First-principles data

1. NiNaBaF6 (C2), on the lattice of BaCuNiF6: GGA-PBEsol maximum local spin moment 0.758 μ_B
2. Pu2O3 (P-3m1): SOGGA11 maximum local spin moment 4.938 μ_B; vs expt.: ordered moment 0.6 μB (powder, for Pu, neutron diffraction below the Neel temperature of 19 K)
3. Sr2CrNbO6 (Fm-3m), spins ferromagnetic: mTASK maximum local spin moment 3.004 μ_B
4. Tl3Er (Pm-3m): PBEsol+U maximum local spin moment 2.359 μ_B
5. Hg3Mn3S4Te2 (P3m1): HSE maximum local spin moment 4.544 μ_B
6. AsNiO3 (Pnma): HSE (remark: not the ground state) maximum local spin moment 1.693 μ_B
7. Cd5V4O12 (C2/c): r2SCAN+rVV10 maximum local spin moment 1.577 μ_B
8. NiInNa2F8 (P2/m): r2SCAN+rVV10 maximum local spin moment 0.908 μ_B
9. RhBaAsO6 (P-31c): GGA-PBEsol maximum local spin moment 0.986 μ_B
10. V5MnB8 (C2), -1.5% biaxial strain in the (100) plane, other dimensions held: r²SCAN (remark: doubtful) maximum local spin moment 2.126 μ_B
11. AlTi2BaO6 (Cm), -2% uniaxial strain along [001]: r²SCAN maximum local spin moment 0.747 μ_B, strain energy per atom 4.749 meV atom⁻¹, uniaxial stress (tension positive) -6.528 GPa
12. FeNiSe4 (P21/c): HSE maximum local spin moment 1.453 μ_B
13. AgMnInTe3 (Cm), spins parallel: HSE maximum local spin moment 4.406 μ_B
14. AgTlMnTe2 (F222), at 1.5 GPa: r²SCAN maximum local spin moment 4.245 μ_B
15. MoK2F6 (P-3m1): TPSS maximum local spin moment 1.651 μ_B
16. CuKPS4 (I-4): GGA-PBEsol (remark: doubtful: the smearing may have much effect on the result) maximum local spin moment 0.266 μ_B
17. FeGe2F6 (P-1), -3% biaxial strain in the (001) plane: SCAN+rVV10 maximum local spin moment 3.711 μ_B
18. PbMn2Cl6 (P-31m), +1% uniaxial strain along [0001]: r²SCAN maximum local spin moment 4.527 μ_B, strain energy per atom 0.175 meV atom⁻¹, uniaxial stress (tension positive) 0.254 GPa
19. SbCr2AlO6 (R3): TASK maximum local spin moment 3.087 μ_B
20. VPbS3 (Cmc21): GGA-PBEsol maximum local spin moment 0.876 μ_B
21. beta-MnO2: TASK maximum local spin moment 2.949 μ_B; vs expt.: ordered moment 2.34 μB (for Mn)
22. VSc2Si2 (C2/m): GGA-PBE maximum local spin moment 0.000 μ_B
23. C5H10N2NiO8 (P-1), at 2 GPa: DFT-LDA maximum local spin moment 1.546 μ_B
24. CuYF6 (R-3m): r²SCAN maximum local spin moment 1.159 μ_B